{"compound": "YScCSe", "space_group": "P-3m1", "method": "AM05", "D(E) averaged from about 0.2 eV below to about 0.2 eV above E_F [states/eV per atom]": 0.094}
{"compound": "TiHfCAs", "space_group": "P63mc", "system": "on the lattice of TiNbCAs", "method": "r²SCAN+SOC", "D(E) averaged from about 0.2 eV below to about 0.2 eV above E_F [states/eV per atom]": 0.557}
{"compound": "cubic SnPtTi₆", "space_group": "Pm3̄", "method": "DFT-PBEsol", "D(E) averaged from about 0.2 eV below to about 0.2 eV above E_F [states/eV per atom]": 1.107, "VRH shear modulus G [GPa]": 66.73, "E_Hill [GPa]": 173.6, "C11 [GPa]": 253.4, "C12 [GPa]": 90.80, "C44 [GPa]": 58.47}
{"compound": "HfZr3Pd2", "space_group": "P4mm", "system": "at 8 GPa", "method": "hybrid DFT (HSE06)", "D(E) averaged from about 0.2 eV below to about 0.2 eV above E_F [states/eV per atom]": 0.469}
{"compound": "AlB2-type ZrB₂", "space_group": "P6/mmm", "method": "hybrid DFT (HSE06)", "D(E) averaged from about 0.2 eV below to about 0.2 eV above E_F [states/eV per atom]": 0.082}
{"compound": "cubic Pb₅Si₃", "space_group": "P4̄3m", "method": "hybrid DFT (HSE06)", "D(E) averaged from about 0.2 eV below to about 0.2 eV above E_F [states/eV per atom]": 0.103}
{"compound": "cubic AgPt₄Sr", "space_group": "F4̄3m", "method": "SCAN", "D(E) averaged from about 0.2 eV below to about 0.2 eV above E_F [states/eV per atom]": 0.568}
{"compound": "Ta4Nb3", "space_group": "P6/mmm", "system": "-3.6% biaxial strain in the (0001) plane, other dimensions held", "method": "DFT-PBEsol", "D(E) averaged from about 0.2 eV below to about 0.2 eV above E_F [states/eV per atom]": 0.790, "E_strained − E_unstrained [meV atom⁻¹]": 71.97, "half-trace of the in-plane stress tensor (compression negative) [GPa]": -19.70}
{"compound": "orthorhombic Al₂TaTi", "space_group": "Cmmm", "method": "DFT (r2SCAN)", "D(E) averaged from about 0.2 eV below to about 0.2 eV above E_F [states/eV per atom]": 0.570, "mean Fermi velocity ⟨v_F⟩ [10⁵ m/s]": 4.681, "VRH shear modulus G [GPa]": 79.00, "E_Hill [GPa]": 200.7, "ν (Hill average)": 0.270, "longitudinal wave velocity of the polycrystalline aggregate [km s⁻¹]": 5.896}
{"compound": "TaTiWMo", "space_group": "P4mm", "method": "hybrid DFT (HSE06)", "D(E) averaged from about 0.2 eV below to about 0.2 eV above E_F [states/eV per atom]": 1.040, "mean Fermi velocity ⟨v_F⟩ [10⁵ m/s]": 5.444}
{"compound": "monoclinic Nb₃TiB₄", "space_group": "Cm", "method": "DFT (r2SCAN)", "D(E) averaged from about 0.2 eV below to about 0.2 eV above E_F [states/eV per atom]": 0.268}
{"compound": "PdNi3Ge2", "space_group": "P4mm", "method": "DFT-PBEsol", "D(E) averaged from about 0.2 eV below to about 0.2 eV above E_F [states/eV per atom]": 0.210, "VRH shear modulus G [GPa]": 42.23, "E_Hill [GPa]": 117.7, "C11 [GPa]": 222.1, "C12 [GPa]": 171.8, "C13 [GPa]": 142.3}
{"compound": "tetragonal GaZrSc₂C", "space_group": "P4/mmm", "method": "WC", "D(E) averaged from about 0.2 eV below to about 0.2 eV above E_F [states/eV per atom]": 0.394}
{"compound": "trigonal AlYMgSi₂", "space_group": "P3m1", "method": "vdW-DF3-opt1", "D(E) averaged from about 0.2 eV below to about 0.2 eV above E_F [states/eV per atom]": 0.186}
{"compound": "monoclinic Sn₂TiSe₆", "space_group": "C2/m", "method": "optB88-vdW", "D(E) averaged from about 0.2 eV below to about 0.2 eV above E_F [states/eV per atom]": 0.344}
{"compound": "CuAu-type PtNi", "method": "LDA (VWN)", "D(E) averaged from about 0.2 eV below to about 0.2 eV above E_F [states/eV per atom]": 1.740, "mean Fermi velocity ⟨v_F⟩ [10⁵ m/s]": 2.890, "spin polarization near the Fermi level [%]": -33.71, "max. atomic spin moment m_s [Bohr magnetons]": 0.617, "observed": "Ni0.5Pt0.5 (alloy, Fm-3m): ordered moment 0.28 μB (for Ni, magnetic diffuse neutron scattering)"}